Computed values

## Rb2HfF6 [Fm-3m, No. 225]
r²SCAN+rVV10 results
volume: 18 Å³ per atom
experimental value: Rb2HfF6 (P-3m1): volume 17.43 Å³/atom (diffraction)

## BaThS5 [Pmmm, No. 47]
r²SCAN results
density: 5.02 g/cm³
cohesive energy: 4.86 eV/atom
states at Fermi level: 0.091 per eV per atom

## orthorhombic Ca2Si
HSE results
computed least direct gap: 0.71 eV
experimental value: band gap 0.9 eV (298 K, from conductivity slope or optical absorption edge, not stated which)

## Ta5C3Sb [P-3m1]
r²SCAN+rVV10 results
formation energy: -0.6 eV per atom